DFT results

With GFN1-xTB (tight binding), we obtain for 3R-S<sub>2</sub>W (under 2 GPa pressure) a volume of 16.4 Å³ per atom. In the lab, S2W (R3m) at ambient pressure shows a volume of 17.74 Å³/atom (diffraction).